GGA-PBE run on tetrataenite (FeNi), biaxially strained by +0.5% in the (001) plane (remark: without LO-TO splitting) finished: highest-frequency Γ mode without LO–TO splitting = 289 cm-1
GGA-PBE run on Ag2IBr (P4/nmm) (remark: without LO-TO splitting) finished: highest-frequency Γ mode without LO–TO splitting = 122 cm-1
MACE-MPA-0 (machine-learned potential) run on cobalt monotelluride (P63/mmc), biaxially strained by -1.5% in the (0001) plane (remark: without LO-TO splitting) finished: highest-frequency Γ mode without LO–TO splitting = 232 cm-1
PET-MAD-S 1.6 (machine-learned potential) run on TiInCN (R3m) (remark: without LO-TO splitting) finished: highest-frequency Γ mode without LO–TO splitting = 659 cm-1
GGA-PBEsol run on rock-salt titanium monocarbide, at 12 GPa (remark: without LO-TO splitting) finished: highest-frequency Γ mode without LO–TO splitting = 581 cm-1
PET-MAD-S 1.6 (machine-learned potential) run on rutile tungsten(IV) oxide (P42/mnm) (remark: without LO-TO splitting) finished: highest-frequency Γ mode without LO–TO splitting = 745 cm-1
MACE-MPA-0 (machine-learned potential) run on lanthanum lutetium aluminum oxide (LaLu2AlO6) (P3m1) (remark: without LO-TO splitting) finished: highest-frequency Γ mode without LO–TO splitting = 640 cm-1
optB88-vdW run on hexagonal graphite (carbon) (remark: without LO-TO splitting) finished: highest-frequency Γ mode without LO–TO splitting = 1575 cm-1 [experiment: highest zone-centre phonon 1338 cm⁻¹ (polycrystal, UV Raman)]
r²SCAN+D3(BJ) run on ThGeO4 (I41/a) (remark: without LO-TO splitting) finished: highest-frequency Γ mode without LO–TO splitting = 780 cm-1
r²SCAN run on scandium gallium oxide (ScGaO3) (R3c) (remark: without LO-TO splitting) finished: highest-frequency Γ mode without LO–TO splitting = 664 cm-1
MACE-MPA-0 (machine-learned potential) run on Na2Sb2O3Se (Imm2) (remark: without LO-TO splitting) finished: highest-frequency Γ mode without LO–TO splitting = 484 cm-1
GGA-PBEsol run on cubic CaZrO3 (Pm-3m), at 4.5 GPa (remark: without LO-TO splitting) finished: highest-frequency Γ mode without LO–TO splitting = 647 cm-1
GGA-PBEsol run on MgZnPI (P3m1), at 8 GPa (remark: without LO-TO splitting) finished: highest-frequency Γ mode without LO–TO splitting = 460 cm-1
LDA run on AlBN2, two-dimensional (2D) nanosheet (remark: without LO-TO splitting) finished: highest-frequency Γ mode without LO–TO splitting = 1299 cm-1
PET-OMat-S (machine-learned potential) run on ordered Cd0.5Zn0.5S0.5Se0.5 (P3m1) (remark: without LO-TO splitting) finished: highest-frequency Γ mode without LO–TO splitting = 278 cm-1
GGA-PBEsol run on intermetallic VAl (P-6m2), biaxially strained by +3% in the (0001) plane (remark: without LO-TO splitting) finished: highest-frequency Γ mode without LO–TO splitting = 368 cm-1
MACE-MPA-0 (machine-learned potential) run on ordered BiIn0.5Ga0.5O3 (P-6m2) (remark: without LO-TO splitting) finished: highest-frequency Γ mode without LO–TO splitting = 594 cm-1
GGA-PBEsol run on KAlMo2O8 (P-3m1), at 3 GPa (remark: without LO-TO splitting) finished: highest-frequency Γ mode without LO–TO splitting = 1020 cm-1 [experiment: KAlMo2O8 (P-3m1) at ambient pressure: highest zone-centre phonon 1003 cm⁻¹ (powder, 295 K, Raman spectroscopy)]
GGA-PBE run on Zr2N2O (P21/m), biaxially strained by +1.5% in the (001) plane (remark: without LO-TO splitting) finished: highest-frequency Γ mode without LO–TO splitting = 655 cm-1
SevenNet-l3i5 (machine-learned potential) run on hafnium zirconium titanium nitride (HfZrTiN3) (I4mm) (remark: without LO-TO splitting) finished: highest-frequency Γ mode without LO–TO splitting = 586 cm-1
MACE-MPA-0 (machine-learned potential) run on intermetallic NiAg (Cmmm) (remark: without LO-TO splitting) finished: highest-frequency Γ mode without LO–TO splitting = 209 cm-1
PET-OMAD-S (machine-learned potential) run on ordered In0.25Ga0.625Al0.125P (P3m1) (remark: without LO-TO splitting) finished: highest-frequency Γ mode without LO–TO splitting = 433 cm-1
r²SCAN run on L12 AuFe3 (remark: without LO-TO splitting) finished: highest-frequency Γ mode without LO–TO splitting = 255 cm-1
MACE-MPA-0 (machine-learned potential) run on ordered Mg0.25Zn0.75S0.5Se0.5 (P3m1), [0001] axis strained uniaxially by -1.5% (remark: without LO-TO splitting) finished: highest-frequency Γ mode without LO–TO splitting = 352 cm-1